First-principles data

- ThGa$_2$ (space group P6/mmm), (0001) in-plane biaxial strain of -1.5%: r2SCAN volume 21.8 Å³/atom; vs measured: unstrained ThGa2 (P6/mmm): volume = 22.17 Å³/atom (diffraction)
- Ca$_2$La (space group Fd$\bar{3}$m): PBEsol formation energy from the elements 0.29 eV atom⁻¹
- hexagonal WO3 (space group P6/mmm): PBE shear modulus (VRH average) 112.5 GPa, Hill Young's modulus E$_H$ 278.5 GPa, single-crystal elastic constant C11 372.0 GPa, single-crystal elastic constant C12 86.91 GPa, single-crystal elastic constant C13 31.19 GPa
- Cr$_2$O$_3$S$_3$ (space group C2/m), keeping the Mo$_2$O$_3$S$_3$ lattice: PBEsol (remark: doubtful: the average over energy may be far from the value at the Fermi level itself, and can even change the other way) N(E) within ~0.2 eV of E$_F$ 0.582 states/eV per atom
- ordered MgSe$_{0.75}$S$_{0.25}$ (space group Pm$\bar{3}$m): PBE shear modulus (VRH average) 43.87 GPa, Hill Young's modulus E$_H$ 107.2 GPa, single-crystal elastic constant C11 120.5 GPa, single-crystal elastic constant C12 35.89 GPa, single-crystal elastic constant C44 44.96 GPa
- Ba$_3$Pb$_2$ (space group P4$_3$2$_1$2): PBE+D3(BJ) (remark: doubtful: the gap is so narrow that the bands may be inverted) electron effective mass m* 0.42 m_e
- ordered InP$_{0.5}$As$_{0.5}$ (space group P$\bar{4}$m2), strained +6.75% in shear between [001] and [100]: PBEsol strain-induced change in total energy 14.43 meV/atom, stress in shear 2.572 GPa
- AlN, two-dimensional crystal: PBE ionization potential 5.32 eV
- YAlO$_3$ (space group R$\bar{3}$c): AM05 calculated E$_g$ 5.05 eV
- Sc$_6$FeSb$_2$ (space group P$\bar{6}$2m), (0001) in-plane biaxial strain of -3%: r2SCAN+rVV10 N(E) within ~0.2 eV of E$_F$ 0.841 states/eV per atom
- MnFe$_3$ (space group Pm$\bar{3}$m), (001) in-plane biaxial strain of +1.5%: PBE (remark: doubtful; without LO-TO splitting) highest Γ-point phonon frequency 203 cm^-1
- YSc$_2$In$_3$N$_6$ (space group C2/m), (010) in-plane biaxial strain of +1%: PBEsol (remark: doubtful) electron effective mass m* 0.21 m_e
- HfPtS4 (space group P2/m), on the lattice of HfPtSe4: PBE+D3(BJ) calculated direct band gap 1.065 eV
- CSi$_3$ (space group P$\bar{4}$m2): RPBE N(E) within ~0.2 eV of E$_F$ 0.107 states/eV per atom
- δ-WN (space group P-6m2): PBEsol volume 10.1 Å³/atom; vs measured: volume = 10.23 Å³/atom (diffraction)
- AuCuGe$_2$ (space group P$\bar{3}$m1), (10$\bar{1}$0) in-plane biaxial strain of +2%: vdW-DF-cx N(E) within ~0.2 eV of E$_F$ 0.366 states/eV per atom, ⟨v$_F$⟩ 9.814 10⁵ m/s